Simulation summary

Compound, Symmetry, System, Method, Remark, Result, lab value
rutile GeO2, P42/mnm, +1% biaxial strain in the (001) plane, r²SCAN, -, volume 9.5 Å3/atom, unstrained GeO2 (P42/mnm): volume 9.20 Å³/atom (diffraction)
NaCl-type potassium bromide, -, -, PET-OMAD-S (machine-learned potential), -, G_Hill 7.85 GPa; polycrystalline Young's modulus (Hill) 20.02 GPa; elastic modulus C11 34.96 GPa; elastic modulus C12 4.85 GPa; elastic modulus C44 4.91 GPa; ν (Hill average) 0.276, "shear modulus 7.2 GPa (rocksalt), Young's modulus 26.9 GPa (cubic, single crystal), C11 34.6 GPa (adiabatic), C12 5.8 GPa (adiabatic), C44 5.1 GPa (cubic, single crystal, 298 K), Poisson's ratio 0.282 (isotropic average of measured elastic constants)"
trigonal InAlNSb, P3m1, -, PBEsol, -, wavenumber of the lowest-lying optical phonon at the Brillouin zone centre (negative if imaginary) 59.36 1/cm, -
hexagonal hafnium diboride, -, -, PBE+SOC, -, volume 9.9 Å3/atom, volume 9.90 Å³/atom (diffraction)
tetragonal caesium superoxide, -, -, PBE, -, average DOS within approximately ±0.2 eV of the Fermi level 2.168 states/eV per atom; average Fermi velocity 0.911 10⁵ m/s, -
alpha-magnesium dihydride, -, -, PBEsol, -, elastic modulus C33 132.0 GPa; elastic modulus C44 36.48 GPa; ν (Hill average) 0.239; longitudinal sound velocity vl (polycrystalline) 8.091 km s⁻¹; transverse sound velocity vt of the polycrystalline aggregate 4.737 km s⁻¹; θD from the mean sound velocity 725.2 K, -
trigonal InB2N2P, P3m1, -, r²SCAN, -, ρ_calc 4.864 g/cm3; average distance from each atom to its closest neighbor 1.669 Å; unit-cell parameter a 3.143 Å; lattice parameter c 7.801 Å; average nearest-neighbor distance at the 3-coordinate In site 2.082 Å, -
trigonal SiGe, P-3m1, +1% biaxial strain in the (0001) plane, r²SCAN, -, volume 21.7 Å3/atom, -
B2 TiRu, Pm-3m, -0.5% biaxial strain in the (001) plane, PBEsol, -, phonon contribution to the basal-plane electrical resistivity at room temperature 5.025 micro-ohm cm; phonon-limited resistivity along the c axis at room temperature 5.053 micro-ohm cm; total EPC strength λ 0.140; electron mean free path (EMFP) at room temperature 34.39 nm, -
Ti, P6/mmm, at 4 GPa, MEAM (force field), -, volume 17.1 Å3/atom, Ti (P63/mmc) at ambient pressure: volume 17.64 Å³/atom (diffraction)
cubic VNb, Pm-3m, -, r²SCAN, -, bulk modulus B0 180 GPa, "VNb (alloy, Im-3m): bulk modulus 153.8 GPa (from elastic constants measured by in-situ neutron diffraction)"
white tin (elemental tin), -, "-2.4% biaxial strain in the (001) plane, other dimensions held", r²SCAN, -, calculated band gap 0.00 eV, "unstrained Sn (I41/amd): band gap 0 eV (a metal, no gap)"
LuCdGe, P63mc, -, MACE-MPA-0 (machine-learned potential), doubtful: it relaxed to a cell whose proportions differ from the given one's by over 8%, wavenumber of the lowest-lying optical phonon at the Brillouin zone centre (negative if imaginary) 73.43 1/cm, -
cubic dilithium sulfide (Li2S), Fm-3m, on the lattice of Li2Se, GW (G0W0 from PBE), -, calculated minimum direct band gap 5.370 eV, -
rocksalt sodium fluoride, Fm-3m, -, PBEsol, -, volume 12.5 Å3/atom, "volume 12.49 Å³/atom (341 K, diffraction)"
tetragonal IrCuAl4, I422, -, PBEsol, -, wavenumber of the lowest-lying optical phonon at the Brillouin zone centre (negative if imaginary) 130.2 1/cm, -